Computed values

When rutile SnO₂ ((110) plane strained biaxially by -0.75%) is calculated with LDA (remark: without LO-TO splitting), the highest zone-center phonon frequency is 762 cm-1. Experimentally, unstrained SnO2 (P42/mnm) has a highest zone-centre phonon of 781 cm⁻¹ (Raman).

When MgInAlO4 (R3m) (+2% uniaxial strain along [1-100], other dimensions held) is calculated with PBEsol, the energy relative to the unstrained cell is 3.468 meV/atom and the uniaxial stress, positive in tension is 4.887 GPa.

We ran rev-vdW-DF2 on chalcopyrite AgAlTe₂ (+1.6% biaxial strain in (001), no Poisson relaxation) and found that its hole mass (harmonic mean over directions) is 0.231 m_e, its energy relative to the unstrained cell is 4.594 meV/atom and its mean in-plane stress, positive in tension is 1.414 GPa.

We ran PBEsol on ordered Fe₂Sb₀.₅As₀.₅ (P4mm) ((110) plane strained biaxially by -3.6%) and found that its calculated band gap is 0.0 eV.

When Sc4AlInN6 (Pm) is calculated with MACE-MPA-0 (machine-learned potential), the formation energy is -1.4 eV/atom.

We ran PBEsol on HfZrC2 (R-3m) (-1.2% biaxial strain in the (0001) plane) and found that its strain normal to the (0001) plane is 0.709 %.

We ran PBE on Cd₃Pb₃Se₂Te₄ (P3m1) and found that its density is 5.697 g/cm³, its mean distance to the nearest neighbour is 2.877 Å, its lattice constant a is 4.628 Å, its lattice constant c is 25.57 Å and its mean distance from the Pb site to its 4 nearest neighbours is 3.113 Å.

We ran r2SCAN on TlTe (I4/mcm) (+2% biaxial strain in (100), no Poisson relaxation) and found that its calculated band gap is 0.0 eV.

When V3Al (Pm-3n) is calculated with PET-OMat-S (machine-learned potential), the volume is 14 Å³/atom.

When ordered Ge₀.₇₅Si₀.₂₅ (P3̄m1) ((112̄0) plane strained biaxially by +2%) is calculated with LDA, the strain normal to the (11-20) plane is -0.869 %.

We ran PBE on AgSb2Au (Cmmm) and found that its formation energy is 0.2 eV/atom.

When YCrGe₂ (Cmcm) is calculated with PBE, the net magnetic moment is 0.7 μB/atom.

When Sr₂VSnS₆ (P3̄m1) is calculated with MACE-MPA-0 (machine-learned potential) (remark: without LO-TO splitting), the highest zone-center phonon frequency is 344 cm-1.

We ran MACE-MPA-0 (machine-learned potential) on InTaN₂O (C2/m) and found that its lowest optical phonon at the zone centre (negative if imaginary) is -191.6 cm⁻¹.

When RbPb₂AsBr₂ (P6̄m2) is calculated with r2SCAN, the volume is 34 Å³/atom.

We ran SevenNet-l3i5 (machine-learned potential) on bixbyite Al₂O₃ (Ia3̄) and found that its volume is 9 Å³/atom. Measurements on Al2O3 (R-3c) find a volume of 8.48 Å³/atom (diffraction).